DFT results

H6 Na1 Sr1 Y1 in P3, No. 143 was studied in r2SCAN, where its cell volume per atom equals 13 Å3/atom.
Au7 Rb3 in Cmmm, No. 65 was studied in r2SCAN, where its cell volume per atom equals 28 Å3/atom. In experiments on it, the volume is 26.86 Å³/atom (diffraction).
Within r2SCAN, BaCaSbF7 in P21/c is found to have a cell volume per atom of 16 Å3/atom.
Rh1 Se6 Ti2 in C2/m, No. 12 was studied in r2SCAN+rVV10, where its cell volume per atom equals 22 Å3/atom.
C22H30N12NiO8 in P-1, No. 2 was studied in r2SCAN+rVV10, where its cell volume per atom equals 9 Å3/atom.
Nb1 Ni3 Se4 in P-43m, No. 215 was studied in r2SCAN, where its cell volume per atom equals 21 Å3/atom.
Within r2SCAN+rVV10, Ga2 I6 Pb1 in R3, No. 146 is found to have a cell volume per atom of 40 Å3/atom.
Within r2SCAN+U, Ni1 O12 Te4 in P1, No. 1 is found to have a cell volume per atom of 12 Å3/atom.
Within r2SCAN, BaIn2Sn2 in I4/mmm is found to have a cell volume per atom of 32 Å3/atom.
Li2 S3 Sn2 in C2/m, No. 12 was studied in r2SCAN, where its cell volume per atom equals 22 Å3/atom.
Co3 Ir3 Ni2 in C2/m, No. 12 was studied in r2SCAN, where its cell volume per atom equals 12 Å3/atom.
Within r2SCAN, Ni6InBi in P4/mmm is found to have a cell volume per atom of 13 Å3/atom.
Au2 B1 Pd8 in Imm2, No. 44 was studied in r2SCAN, where its cell volume per atom equals 15 Å3/atom.
Within r2SCAN, In3 Mn1 Pd6 in P21/m, No. 11 is found to have a cell volume per atom of 16 Å3/atom.
ScRuSn in P4/nmm was studied in r2SCAN, where its cell volume per atom equals 21 Å3/atom.
Ac1 Ni1 Pu1 S4 in P-1, No. 2 was studied in r2SCAN, where its cell volume per atom equals 22 Å3/atom.
Within r2SCAN, Ca1 Ga1 Ir1 Y1 in Amm2, No. 38 is found to have a cell volume per atom of 23 Å3/atom.
Ga3 N3 Ta2 V4 in C2/c, No. 15 was studied in r2SCAN, where its cell volume per atom equals 12 Å3/atom.
Ge3 Hf5 N1 in P63/mcm, No. 193 was studied in r2SCAN, where its cell volume per atom equals 17 Å3/atom.
Within r2SCAN, Zr10In3Bi3 in P-62m is found to have a cell volume per atom of 23 Å3/atom.
Sc2RhGe3 in Cm was studied in r2SCAN, where its cell volume per atom equals 18 Å3/atom.
Cl1 H4 Tl1 in C2/m, No. 12 was studied in r2SCAN+rVV10, where its cell volume per atom equals 17 Å3/atom.
Cd3 Zr5 in P4/mmm, No. 123 was studied in r2SCAN, where its cell volume per atom equals 22 Å3/atom.
Cl5 Fr1 Sn2 in I4/mcm, No. 140 was studied in r2SCAN+rVV10, where its cell volume per atom equals 31 Å3/atom.